Calculated properties

| formula | space group | system | functional | remark | result | measured |
|---|---|---|---|---|---|---|
| BaNiInF7 | C2/c | - | r2SCAN | - | magnetization M 0.20 μB/atom | - |
| ordered In0.5Al0.5P | F-43m | - | B3LYP | doubtful: it includes the strain energy of another functional's geometry | ΔE relative to the R3m configuration -0.148 meV atom⁻¹ | - |
| ordered Sn0.4Si0.6C | Cm | -2.4% [010] uniaxial strain | PBE | - | volume per atom 12.4 Å^3/atom | - |
| CdZn3S2Te2 | Cmm2 | P2-ordered | PBE+D3(BJ) | - | ΔE relative to the Cmm2 configuration 0.000 meV atom⁻¹ | - |
| NbWO4 | Cmmm | - | PBE | doubtful: the average over energy may be far from the value at the Fermi level itself, and can even change the other way | average DOS within approximately ±0.2 eV of the Fermi level 0.474 states/eV per atom | - |
| ordered In1.5Al0.5O3 | R3 | [11-20]–[0001] shear strain: +1.5% | PBE | doubtful | hole effective mass (harmonic mean over directions) 2.613 m0 | - |
| Bi2TaOsO8 | I-4 | - | PBE | - | magnetization M 0.08 μB/atom | - |
| Mo3CrN4 | C2/m | - | HSE06 | - | maximum local spin moment 2.255 Bohr magnetons | - |
| Ge4S4SeTe3 | R3m | - | PET-MAD-S 1.6 (machine-learned potential) | - | lowest ω_opt(Γ) (< 0 if imaginary) 49.16 cm^-1 | - |
| copper cobalt tin sulphide | Fmm2 | - | HSEsol | - | magnetization M 0.00 μB/atom | - |
| RbCa4AsO3 | P-6m2 | - | PBE | - | ΔEf -1.90 eV atom⁻¹ | - |
| TiWRuPt | P4mm | - | PBE | - | ΔEf -0.30 eV atom⁻¹ | - |
| AuLuSSe | R3m | - | PBE+D3 | doubtful: it includes the strain energy of another functional's geometry | ΔEf -1.00 eV atom⁻¹ | - |
| ScInSe3 | Cm | - | PBEsol | - | ΔEf -1.10 eV atom⁻¹ | - |
| chalcopyrite magnesium silicon diphosphide | - | under biaxial strain of +3% in the (001) plane | PBE | without LO-TO splitting | highest Γ-point phonon frequency 462 cm^-1 | - |
| AlBN2 | P3m1 | under biaxial strain of +1.5% in the (0001) plane | PBEsol | without LO-TO splitting | highest Γ-point phonon frequency 1016 cm^-1 | - |
| Au2InSnSb2 | R3m | - | PBE+D3(BJ) | - | average DOS within approximately ±0.2 eV of the Fermi level 0.434 states/eV per atom | - |
| ordered Ta0.5Nb0.5C | P3m1 | - | PBEsol | - | ΔEf -0.56 eV atom⁻¹ | - |
| Sb2O3 | Fd-3m | +1% biaxial strain in the (001) plane | MACE-MPA-0+D3(BJ) (machine-learned potential) | - | volume per atom 17.8 Å^3/atom | unstrained Sb2O3 (Fd-3m): volume 17.10 Å³/atom (diffraction) |
| La2CoIn5Ga5 | I-4m2 | under biaxial strain of +1% in the (100) plane | LDA | - | average DOS within approximately ±0.4 eV of the Fermi level 0.411 states/eV per atom | - |
| Sr2SnZrO6 | Pmm2 | at a pressure of 8 GPa | PBEsol | - | longest Sn bond length in the first coordination shell 2.030 Å; (V − V0)/V0 -4.463 % | - |
| ordered HgS0.5Te0.5 | Cm | - | r2SCAN | - | mean Hg-site bond distance (CN = 4) 2.717 Å | - |
| tetragonal rutile tin(IV) oxide | - | under biaxial strain of +0.5% in the (001) plane | HSE06@PBE | - | theoretical energy band gap 2.30 eV | SnO2 (P42/mnm): band gap 3.6 eV (n-type) |
| CsLuF4 | R-3m | - | PBEsol | doubtful | volume per atom 17.1 Å^3/atom | - |
| iron diiodide | - | freestanding sheet, in-plane εxx = εyy = -1.2% | RPBE | - | theoretical energy band gap 0.00 eV | - |
| TaSi4CGe4 | Cm | - | PET-MAD-S 1.6 (machine-learned potential) | - | Voigt–Reuss–Hill shear modulus 37.27 GPa; modulus of elasticity (Hill average) 97.95 GPa; Poisson's ratio from the Hill-averaged bulk and shear moduli 0.314; longitudinal sound speed in the polycrystalline material 5.179 km s⁻¹; transverse sound velocity vt of the polycrystalline aggregate 2.695 km s⁻¹; Debye temperature from elastic wave velocities 334.8 K | - |
| AlN | Fm-3m | - | PBE | - | theoretical energy band gap 4.62 eV | AlN (2H, P63mc): band gap 6.2 eV (300 K) |
| In2B4N3Sb3 | P3m1 | - | r2SCAN+rVV10 | - | mass density 5.975 g/cm³; nearest-neighbor distance averaged over all atoms 1.982 Å; lattice parameter a 3.199 Å; unit-cell parameter c 21.33 Å; mean first-shell distance at the B site 2.318 Å | - |
| Ge2GaSb3Se8 | C222 | - | MACE-MPA-0 (machine-learned potential) | - | volume per atom 25.5 Å^3/atom | - |
| ZrVW | Imma | under biaxial strain of +1.2% in the (010) plane | PBE | - | longest Zr bond length in the first coordination shell 3.284 Å; lattice strain Δd/d0 of the (010) planes -1.431 % | - |
| Fe2CoNi | P4/mmm | - | PBEsol | - | Fermi-level density of states 1.110 states/eV per atom; mean Fermi velocity ⟨vF⟩ 3.077 10⁵ m/s; maximum local spin moment 2.524 Bohr magnetons | - |
| LaPt5 | P6/mmm | - | PBE | - | volume per atom 19.0 Å^3/atom | volume 18.42 Å³/atom (diffraction) |